Computed values

According to CAM-B3LYP, Ag2ZnSnS4 (space group I-42m) (+0.5% biaxial strain in the (001) plane) has a calculated band gap of 4.1 eV.

According to HSE, In4As3P (space group Cm) has a calculated band gap of 0.6 eV.

Experimentally, PbSe0.5Te0.5 (alloy, Fm-3m) has a band gap of 0.3 eV (300 K, optical gap). According to evGW0@PBEsol, ordered PbSe0.5Te0.5 (space group P-3m1, No. 164) has a calculated band gap of 1.3 eV.

According to HISS, VN2S6 (space group R3) (+2.25% biaxial strain in the (0001) plane, other dimensions held) has a calculated band gap of 0.0 eV.